Sr3PCl3 (space group Pm-3m) (on the lattice of Ca3PCl3) was studied in TASK, where its calculated minimum direct energy gap equals 2.238 eV. When AlN (F-43m) is measured, the smallest direct gap is 5.93 eV (film, spectroscopic ellipsometry). Within DD-RSH-CAM, AlN (space group P42/mnm) (+3% strain along the [110] axis, no transverse cell relaxation) is found to have a calculated minimum direct energy gap of 5.785 eV. Al3In3Sb2As4 (space group P3m1) (at p = 3 GPa) was studied in revM11, where its calculated minimum direct energy gap equals 5.229 eV. Experiment gives SnS (Pnma) a smallest direct gap of 1.3 eV (alpha-SnS, orthorhombic Pnma, single crystal, 300 K, spectroscopic ellipsometry). Within HSE06, α-SnS (space group Pnma) is found to have a calculated minimum direct energy gap of 1.685 eV.